r2SCAN+rVV10 gives Zr$_5$P$_2$Te$_4$ (R-3m, #166) a volume of 24 Å³/atom.
r2SCAN+rVV10 gives Pb$_2$Cs$_2$ICl$_5$ (Amm2, #38) a volume of 37 Å³/atom.
r2SCAN+rVV10 predicts that C$_{15}$H$_{18}$Cl$_2$O$_3$ (P-1, #2) has a volume of 9 Å³/atom.
r²SCAN gives Ta$_3$SrBa$_4$O$_{12}$ (Im-3m, #229) a volume of 15 Å³/atom.
r²SCAN gives GaAg$_3$Se$_3$ (P2$_1$/c, #14) a volume of 23 Å³/atom.
r²SCAN predicts that SnCu$_7$ (Fm-3m, #225) has a volume of 13 Å³/atom.
r²SCAN gives MnMo$_2$V$_6$ (C2/m, #12) a volume of 14 Å³/atom.
r²SCAN gives Ti$_8$GeSb$_2$ (C2/m, #12) a volume of 17 Å³/atom.
r²SCAN gives SrIr5Zn7 (Imm2) a volume of 16 Å³/atom.
r²SCAN gives WIrP (Pnma) a volume of 14 Å³/atom.
r2SCAN+rVV10 predicts that C$_8$H$_{18}$Cd$_2$Cl$_4$N$_2$O$_6$ (P2$_1$/c, #14) has a volume of 10 Å³/atom.
r²SCAN gives MgCu2-type Pt$_2$Nd a volume of 19 Å³/atom. As measured, it has a volume of 18.98 Å³/atom (diffraction).
r²SCAN gives Mn$_{23}$Tm$_6$ (Fm-3m, #225) a volume of 17 Å³/atom.
r²SCAN gives Ac$_3$O$_4$At (P4/mmm, #123) a volume of 24 Å³/atom.
r²SCAN predicts that Nb$_6$TaTi$_5$ (Cmmm, #65) has a volume of 18 Å³/atom.
r2SCAN+rVV10 predicts that ZrNp$_2$Rb$_2$S$_6$ (C2/m, #12) has a volume of 29 Å³/atom.
r²SCAN predicts that Sn$_4$CoGd$_2$ (Amm2, #38) has a volume of 24 Å³/atom.
r²SCAN predicts that InZn$_2$PdSr (Imm2, #44) has a volume of 22 Å³/atom.
r2SCAN+rVV10 predicts that Rb3Pr2AcTe6 (C2/m) has a volume of 41 Å³/atom.
r²SCAN predicts that K$_2$PtC$_4$N$_4$Br$_2$ (P2$_1$/c, #14) has a volume of 21 Å³/atom. When it is measured, the volume is 20.57 Å³/atom (diffraction).
r2SCAN+rVV10 gives C14H21NO (P21) a volume of 8 Å³/atom.
r2SCAN+rVV10 predicts that NpRb$_2$CsCl$_8$ (P2/m, #10) has a volume of 35 Å³/atom.
r²SCAN predicts that Ga$_4$Ag$_2$Zr$_3$ (C2/m, #12) has a volume of 18 Å³/atom.
r²SCAN predicts that Hf2NiAsP (P63/mmc) has a volume of 16 Å³/atom.
r²SCAN predicts that AlIn$_3$Zr$_{12}$ (P4/mmm, #123) has a volume of 22 Å³/atom.
r2SCAN+rVV10 gives PdNbTe$_5$ (Pnma, #62) a volume of 28 Å³/atom.
r²SCAN predicts that BiSn$_3$In$_{12}$ (P4/mmm, #123) has a volume of 27 Å³/atom.
r²SCAN gives Fe$_2$EuSi$_2$ (I4/mmm, #139) a volume of 16 Å³/atom.
r²SCAN predicts that TcK$_5$O$_6$ (C2/m, #12) has a volume of 16 Å³/atom.
r²SCAN gives CsCl-type AuSc a volume of 19 Å³/atom. When it is measured, the volume is 19.14 Å³/atom (diffraction).
r²SCAN predicts that Pd$_3$NiTi$_3$As$_4$ (Pm, #6) has a volume of 16 Å³/atom.
r²SCAN gives Ag$_2$RhBa$_6$As (P2$_1$/c, #14) a volume of 42 Å³/atom.